Simulation summary

When Pb2SnS2Se in #44 (under biaxial strain of +3% in the (001) plane, other dimensions fixed) is calculated with MACE-MPA-0 (machine-learned potential), the E_strain is 14.69 meV per atom and the ⟨σ∥⟩ (tension positive) is 2.652 GPa.

When NiAs-type chromium monoantimonide in #194 (+2% axial strain in the [11-20] direction) is calculated with DFT (LDA), the near-Fermi-level density of states (DOS, window half-width ≈ 0.2 eV) is 0.582 states/eV per atom, the average electron speed at the Fermi level is 4.540 10⁵ m/s, the spin polarization around the Fermi energy is 29.66 % and the highest spin moment of any atom is 3.002 Bohr magnetons. Measurements on unstrained CrSb (B8_1 (NiAs type), P63/mmc) find an ordered moment of 2.7 μB (for Cr, given as 2S, below Neel point, neutron diffraction).

When a 2D sheet of yttrium oxide bromide (same cell size and shape as SbOBr) is calculated with DFT (LDA), the electron affinity is 2.96 eV.

When Ti2Nb3CN4 in #71 is calculated with PET-OMAD-S (machine-learned potential), the atomic volume is 10.2 Å³ per atom.

When CaAl2HfO6 in #44 is calculated with PW91, the electron effective mass m* is 1.15 m_0.

When ordered GaSe0.25S0.75 in #156 (+1.5% (0001) biaxial strain) is calculated with PET-OMat-S+D3(BJ) (machine-learned potential), the E_strain is 4.090 meV per atom and the ⟨σ∥⟩ (tension positive) is 1.873 GPa.

We ran DFT-PBE on rutile GeO2 in P42/mnm and found that its G_VRH is 122.2 GPa, its Young's modulus (Voigt–Reuss–Hill average) is 305.1 GPa, its elastic modulus C11 is 257.3 GPa, its elastic modulus C12 is 141.6 GPa and its elastic modulus C13 is 149.9 GPa. In the lab, GeO2 (P42/mnm) shows a shear modulus of 150.8 GPa (rutile structure, 298 K, isotropic average), a Young's modulus of 378 GPa (tetragonal), a C11 of 337.2 GPa (single crystal, ultrasonics), a C12 of 188.2 GPa (rutile structure, 298 K) and a C13 of 187.4 GPa (single crystal, ultrasonics).

We ran PET-OMAD-S (machine-learned potential) on tantalum mononitride in #194 and found that its atomic volume is 10.4 Å³ per atom. In the lab, TaN (P63/mmc) shows a volume of 9.89 Å³/atom (diffraction).

We ran DFT-PBE on 2H-gallium(III) antimonide (same cell size and shape as AlSb) and found that its average nearest-neighbour interatomic distance is 2.696 angstrom and its average of the 4 shortest interatomic distances from the Ga site is 2.698 angstrom.

We ran PET-MAD-S 1.6 (machine-learned potential) on NbWMo2 in #225 and found that its G_VRH is 95.91 GPa, its Young's modulus (Voigt–Reuss–Hill average) is 244.7 GPa, its elastic modulus C11 is 318.3 GPa, its elastic modulus C12 is 113.5 GPa, its elastic modulus C44 is 91.81 GPa and its ν_VRH is 0.276.

When LuIn2Bi2As in P-6m2 (at 0.5 GPa) is calculated with DFT (LDA), the volumetric strain is -1.569 %.

We ran MS2 on AuCuIn2 in #164 and found that its near-Fermi-level density of states (DOS, window half-width ≈ 0.2 eV) is 0.455 states/eV per atom and its average electron speed at the Fermi level is 9.715 10⁵ m/s.

When WReO6 in P4/mmm (+0.75% biaxial strain in the (001) plane) is calculated with DFT-PBE, the ε⊥ (normal to the (001) plane) is -0.110 %.

When TaNbSe5 in #38 is calculated with PET-OMat-S (machine-learned potential), the atomic volume is 29.0 Å³ per atom.

We ran DFT-PBEsol on ordered ZnS0.5Se0.5 in #160 (+1.2% axial strain in the [0001] direction) and found that its E_strain is 0.906 meV per atom and its uniaxial stress (+ tensile, − compressive) is 1.296 GPa.

When hcp elemental iron in #194 (+3% axial strain in the [11-20] direction) is calculated with DFT-PBE (remark: doubtful), the calculated bandgap is 0.00 eV. Experimentally, unstrained Fe (phase not stated) has a band gap of 0 eV (a metal, no gap).

We ran DFT-PBE on monoclinic silver monoxide and found that its atomic volume is 14.3 Å³ per atom. In experiments on it, the volume is 13.25 Å³/atom (diffraction).

When Zr3Fe4Sb2 in #189 (pressurized to 3 GPa) is calculated with DFT-PBEsol, the lattice parameter a is 6.519 angstrom, the unit-cell parameter c is 3.916 angstrom, the crystallographic density Dx is 8.533 g/cm³, the average nearest-neighbour interatomic distance is 2.470 angstrom, the shortest Zr nearest-neighbour distance is 2.436 angstrom and the longest Zr bond length in the first coordination shell is 2.436 angstrom.

When tetragonal potassium hexafluoroantimonate(V) in #132 is calculated with DFT-PBEsol, the lattice parameter a is 5.246 angstrom, the unit-cell parameter c is 9.818 angstrom, the crystallographic density Dx is 3.378 g/cm³, the average nearest-neighbour interatomic distance is 1.995 angstrom, the shortest Sb nearest-neighbour distance is 1.905 angstrom and the longest Sb bond length in the first coordination shell is 1.913 angstrom. Measurements on KSbF6 (P42/mcm) find a = 5.16, c = 10.07 Å (single crystal, single-crystal X-ray diffraction). Measurements on KSbF6 (cubic, Ia-3) find a density of 3.457 g/cm³.

When CrFeCN in #156 (-0.8% (0001) biaxial strain) is calculated with DFT-PBEsol, the magnetic moment is 0.56 Bohr magnetons per atom.

When CdSiN2 in #160 (-1% (0001) biaxial strain) is calculated with DFT (LDA), the atomic volume is 11.6 Å³ per atom.

We ran DFT-r2SCAN on Sr2HfMnO6 in #123 (P4/mmm symmetry prior to optimization) (remark: not the ground state; doubtful) and found that its near-Fermi-level density of states (DOS, window half-width ≈ 0.2 eV) is 0.095 states/eV per atom and its spin polarization around the Fermi energy is -10.72 %.

When GeSiCSn in #156 (+2.4% axial strain in the [0001] direction) is calculated with DFT-r2SCAN, the near-Fermi-level density of states (DOS, window half-width ≈ 0.2 eV) is 0.051 states/eV per atom.

When Ni2HfO4 in #4 is calculated with DFT-r2SCAN, the highest spin moment of any atom is 1.690 Bohr magnetons.